| compound | symmetry | case | theory | remark | result | lab value |
|---|---|---|---|---|---|---|
| Hf₆Nb₂VIn₃ | #65 | - | PBEsol+DMFT | - | largest screened d-shell local moment in the paramagnetic phase 1.281 Bohr magnetons; largest instantaneous d-electron local moment 2.195 Bohr magnetons; quasiparticle mass enhancement 1.513 | - |
| GaAlPN | #115 | - | DFT-HSE06 | doubtful | theoretical energy band gap 0.31 eV | - |
| AgHgPTe₄ | #7 | - | SevenNet-l3i5+D3(BJ) (machine-learned potential) | - | heat of formation 0.01 eV atom⁻¹ | - |
| AuIrS₂ | #166 | uniaxial strain ε = +1% along [0001] | DFT-r2SCAN | - | strain energy per atom 1.559 meV/atom; uniaxial stress (tension positive) 2.583 GPa | - |
| Y₃Sc₃CuSi₂ | #189 | - | WC | - | heat of formation -0.50 eV atom⁻¹ | - |
| cubic SrF2 | Fm-3m | - | GW (G0W0@r²SCAN) | - | theoretical energy band gap 10.38 eV | - |
| MgO2 | Pa-3 | +3% uniaxial strain along [001], other dimensions held | MACE-MPA-0 (machine-learned potential) | without LO-TO splitting | maximum zone-center phonon frequency (no LO-TO splitting) 752 1/cm | - |
| Ni₂AuCd | #123 | uniaxial strain ε = +1% along [100] | DFT-r2SCAN | - | c-axis length 3.398 Å; mass per unit volume 12.45 g/cc; ⟨dNN⟩ 2.655 Å; shortest Ni–X distance (X in the first shell) 2.655 Å; maximum first-shell Ni–neighbour separation r_max 2.894 Å; mean strain normal to the load axis -0.443 % | - |
| K₃Ta₂BiO₉ | #164 | +2.25% biaxial strain in (0001), no Poisson relaxation | DFT-HSE06 | - | theoretical lowest direct bandgap 2.870 eV; avg. in-plane stress (+ = tension) 8.685 GPa | - |
| BaAg₂Sn₂ | #139 | - | SevenNet-l3i5 (machine-learned potential) | - | cell volume per atom 27.8 Å3/atom | volume = 26.26 Å³/atom (diffraction) |
| BeZnSn₂As₄ | #82 | - | DFT-PBEsol | - | heat of formation -0.15 eV atom⁻¹ | - |
| TaWTi₂C₄ | #25 | - | DFT-PBEsol | - | bulk elastic modulus 274 GPa | - |